Computed values

cassiterite (SnO2), (100) surface plane, 4.8 Å film by HSE06@PBE => computed smallest direct gap 3.491 eV; vs experimental value: SnO2 (P42/mnm): band gap = 3.5 eV (n-type electrode)
CdI2-type HfS2, 2D sheet, 3 layers by GLLB-SC => computed smallest direct gap 2.994 eV
AgKO2 (010) surface in P21/c, 7.4 Å film by HSE06@PBE => computed smallest direct gap 1.590 eV
cubic AlAs (110) surface, 22.3 Å film by LAK => computed smallest direct gap 2.127 eV; vs experimental value: bulk AlAs (zinc blende, F-43m): smallest direct gap = 2.9 eV (photoresponse of surface barrier contact)
alpha-SnSe in Pnma, 2D sheet, 2 layers by rev-vdW-DF2 => computed smallest direct gap 0.988 eV; vs experimental value: bulk SnSe (orthorhombic (GeS-type, Pnma)): smallest direct gap = 1.07 eV (single crystal, 20 K, photoreflectance)
Al3As2Sb (100) surface in Imm2, 6.2 Å film by HSE => computed smallest direct gap 0.924 eV
CuPt-ordered GaInAs2 (11-20) surface in R3m, 4.2 Å film by HSE => computed smallest direct gap 2.441 eV; vs experimental value: Ga0.5In0.5As (alloy, F-43m): band gap = 0.72 eV (polycrystal, 300 K, direct, n = 5e16 to 2.5e18 cm-3, photoconductivity)
tetragonal SrHfO3 in I4/mcm, (100) surface, 8.6 Å film by vdW-DF-C09 => computed smallest direct gap 3.786 eV; vs experimental value: SrHfO3 (Pnma): band gap = 6.1 eV (film, spectroscopic ellipsometry)
CdBiO2Cl in P21/m, sheet, 2 layers by PBE+D3 => computed smallest direct gap 3.066 eV
RbBiO2 in C2/c by r²SCAN+D3(BJ) => computed smallest direct gap 2.373 eV
chalcopyrite SnZnP2 (110) surface in I-42d, 6.0 Å film by GLLB-SC => computed smallest direct gap 1.086 eV; vs experimental value: bulk SnZnP2 (chalcopyrite, I-42d): band gap = 1.45 eV
t-ZrO2 (100) surface, 3.6 Å film by PBE0@PBE => computed smallest direct gap 6.230 eV; vs experimental value: ZrO2 (tetragonal, P42/nmc): smallest direct gap = 5.87 eV (film, nanostructure, 5 nm layers in Al2O3 nanolaminate, Al2O3 absorption subtracted, optical transmission and reflection)
CuPt-ordered Ga2PAs in R3m, (11-20) surface, 7.8 Å film by HSE06@PBE => computed smallest direct gap 2.303 eV; vs experimental value: GaP0.5As0.5 (alloy, F-43m): smallest direct gap = 2.04 eV (polycrystal, 1e+17 carriers per cm³, 300 K, electroreflectance)
B2NP (11-20) surface in R3m, 8.7 Å film by GGA-PBEsol (remark: doubtful: the gap is so narrow that the bands may be crossed or inverted) => computed smallest direct gap 0.839 eV
Pb3S2Se (11-20) surface in P-3m1, 8.6 Å film by HSE => computed smallest direct gap 2.022 eV
ZrTiO4 in P2/c by r²SCAN => computed smallest direct gap 3.296 eV; vs experimental value: ZrTiO4 (alloy, Pbcn): band gap = 3.65 eV (diffuse reflectance at room temperature)